monoclinic Hf3SnO2(AsO4)4 in C2/m by r2SCAN → crystallographic density D_x 5.73 g cm⁻³, formation energy with respect to competing phases 6 meV/atom, energy of cohesion 5.50 eV/atom
Cu3TiO4 in P2/m by r2SCAN+U+rVV10 → crystallographic density D_x 5.54 g cm⁻³, formation energy with respect to competing phases 66 meV/atom
orthorhombic indium titanate in Pnma by r2SCAN+rVV10 → crystallographic density D_x 6.08 g cm⁻³, formation energy with respect to competing phases 90 meV/atom, energy of cohesion 5.43 eV/atom [experimental value: density = 6280 kg/m³]
cubic Ta3Mo intermetallic in Fm-3m by r2SCAN → computed VBM–CBM gap 0.00 eV
(221)-oriented cubic osmium vanadium germanide Os2VGe surface in Fm-3m by r2SCAN+rVV10 → electron work function 4.59 eV
(11-22)-oriented hexagonal sodium beryllium nitride NaBeN surface in P63/mmc by r2SCAN → surface energy per unit area 0.75 J m⁻²
(201)-oriented orthorhombic magnesium hafnium sulfide Mg2HfS4 surface in Cmmm, sites: 1 by the study of adsorption in the RPA (on RPBE's orbitals and r2SCAN+rVV10's structures) → adsorption energy of CO in the random phase approximation -0.42 eV
Ag10Te in P4/nmm by r2SCAN+rVV10 → elongation of the crystal's equilibrium form 1, flatness of the Wulff polyhedron 2.28, fractional area of the dominant set of symmetry-equivalent faces on the Wulff polyhedron 50 %, Wulff-averaged surface energy 0.74 J m⁻², 5 nm particle formation energy 0.116 eV/atom, Wadell sphericity of the Wulff polyhedron 0.82
In3PS3 in Pmn21 by HSE06 → computed E_g (direct) 1.78 eV
Ge2SeS in P21/m by HSE06 → computed VBM–CBM gap 1.54 eV [experimental value: Ge2SeS (alloy, Pnma): band gap = 1.38 eV (polarised absorption and photoreflectance)]
MnRh2Ga2Al2 in R-3m, (01-15) surface by the study of adsorption in HSE06+D4 (starting from r2SCAN's structures) → hydrogen adsorption energy E_ads at the HSE06-D4 level -0.45 eV
monoclinic Mn8Sb16O33 in Pm by r2SCAN+U → formation energy from the elements -1.65 eV/atom